Compound; Symmetry; Method; Volume per atom [Å³ per atom]; measured
BaCuTe2; P4/nmm, tetragonal; r²SCAN+rVV10; 30.5; -
LiPd7As2; I4/mmm, tetragonal; r²SCAN; 15.8; -
Sr3Si2As4; C2/c; HSE06; 27.1; volume = 26.78 Å³/atom (diffraction)
Ba16Sn7GeS32; P1; r²SCAN+rVV10; 28.5; -
Ca2Cd2Bi3; C2/m, monoclinic; r²SCAN+rVV10; 30.0; -
Th4Ru7Sb6; Im-3m, cubic; r²SCAN+rVV10; 20.4; -
MnAl31O48; P1, triclinic; r²SCAN; 8.6; -
Cd2Ir2O7; Fd-3m; PBEsol; 11.7; -
Fe8Al; R-3, rhombohedral; r²SCAN; 11.9; -
Bi2Mg4O9; P-3c1; HSE06; 11.4; -
La2PSe; R-3m, rhombohedral; r²SCAN+rVV10; 27.9; -
L21 ScCu2Ga; -; PBEsol; 14.2; volume = 14.59 Å³/atom (diffraction)
MgPo; F-43m, cubic; r²SCAN+rVV10; 36.4; -
CuIn3Sb2Te2; Cmm2, orthorhombic; r²SCAN+rVV10; 32.4; -
D03 LaMg3; -; r²SCAN; 26.3; volume = 26.29 Å³/atom (diffraction)
Ta3Os2; I4/mmm, tetragonal; r²SCAN; 16.4; -
La5Sn2Te2; Cmce; r²SCAN; 33.3; -
Ba3PdAs2; R-3m, rhombohedral; r²SCAN; 34.9; -
Nd2Al3Ge; Pmm2, orthorhombic; r²SCAN+rVV10; 22.9; -
NbB; P63/mmc, hexagonal; r²SCAN; 12.2; NbB (Cmcm): volume = 11.39 Å³/atom (diffraction)
Ca6TiO8; Fm-3m, cubic; r²SCANh; 13.8; -
Hf7Sn8SiO32; Fmmm; r²SCANh; 11.9; -
BaCu2BiSb; P4/nmm, tetragonal; r²SCAN+rVV10; 24.2; -
Tl2Cd5Se8; I-4m2, tetragonal; r²SCAN+rVV10; 28.9; -
CoSb2-type RhP2; -; r²SCAN; 15.1; -
In32CP31; P-43m, cubic; r²SCAN+rVV10; 25.1; -
Al15Sn8NbO32; P1, triclinic; r²SCAN; 14.2; -
Sc2TiPt3; P4/mmm, tetragonal; PBEsol; 16.8; -
HfMo7S16; Cm, monoclinic; r²SCAN+D4; 18.4; -
SrPbGeO4; P212121, orthorhombic; r²SCAN+rVV10; 15.4; -
Ti2CdC MAX phase; -; r²SCAN; 14.9; -
HfTiAl; P-3m1, trigonal; r²SCAN; 18.4; -